DFT results

At the DFT-LDA level, GaSi3C3N (space group Pm) shows a calculated minimum direct energy gap of 3.195 eV. According to HSE, tetragonal As₄BeMgSi₂ (space group #82) has a calculated minimum direct energy gap of 1.783 eV and a hole conductivity effective mass (directional harmonic mean) of 0.265 m_0. At the PET-OMat-S (machine-learned potential) level, tetragonal HfPtZr (space group #129) shows an enthalpy of formation of -0.7 eV/atom. According to GGA-PBEsol, monoclinic ordered Hg₀.₅Zn₀.₅S (space group #8) (remark: without LO-TO splitting) has a highest optical phonon frequency at Γ of 321 1/cm. At the r²SCAN level, B1 titanium(IV) carbide ([110] axis strained uniaxially by +0.5%) shows a cell volume per atom of 10 Å³/atom. When unstrained TiC (Fm-3m) is measured, the volume is 10.13 Å³/atom (diffraction). At the GGA-PBEsol level, MgP2 (space group Pna21) shows a transverse wave speed cT in a polycrystalline solid of 3.203 km/s and a Debye characteristic temperature from elastic data of 376.6 K. According to PET-OMat-S (machine-learned potential), tetragonal Nb₂ScZn (space group #123) (remark: doubtful: the cell is unstable against strain in DFT) has a G_Hill of 34.82 GPa, a Hill-averaged Young's modulus of 94.96 GPa, an elastic tensor component C11 of 146.0 GPa, an elastic tensor component C12 of 134.9 GPa, an elastic tensor component C13 of 83.94 GPa and an elastic tensor component C33 of 154.1 GPa. At the WC level, orthorhombic MoNi (space group #51) (at the lattice parameters of MoPt) shows a near-Fermi-level density of states (DOS, window half-width ≈ 0.2 eV) of 1.095 states/eV per atom and a ⟨vF⟩ of 2.704 10⁵ m/s. According to HSE, KAgBiCl6 (space group C2) has a calculated energy gap of 0.0 eV. According to GGA-PBEsol, tetragonal CNTiV (space group #109) has an enthalpy of formation of -1.2 eV/atom. According to SOGGA, monoclinic As₃BiCd₂Sn₂ (space group #5) has a bulk modulus of 47 GPa. At the HSE level, tetragonal silver iron disulfide (space group #82) shows a calculated energy gap of 1.9 eV. Measurements on AgFeS2 (I-42d) find a band gap of 0.88 eV (nanostructure, optical measurements on nanowire ensembles). At the HSE level, tetragonal InMgPt₂ (space group #139) (biaxially strained by -1.5% in the (001) plane) shows a near-Fermi-level density of states (DOS, window half-width ≈ 0.2 eV) of 0.177 states/eV per atom, a ⟨vF⟩ of 13.74 10⁵ m/s, a strain energy of 4.412 meV per atom and an average in-plane stress (tensile positive) of -3.169 GPa. According to BEEF-vdW, trigonal Cd₂Ga₂S₅ (space group #164) (at the lattice parameters of Mg₂Ga₂S₅) (remark: without LO-TO splitting) has a highest optical phonon frequency at Γ of 443 1/cm. According to PET-OMat-S (machine-learned potential), cubic CoNbSi (space group #216) has a G_Hill of 94.96 GPa, a Hill-averaged Young's modulus of 246.6 GPa, an elastic tensor component C11 of 340.9 GPa, an elastic tensor component C12 of 135.8 GPa, an elastic tensor component C44 of 90.21 GPa and a Poisson's ratio (Voigt–Reuss–Hill average) of 0.299. According to r²SCAN, monoclinic BeCdMg₂Te₄ (space group #8) has a cell volume per atom of 31 Å³/atom.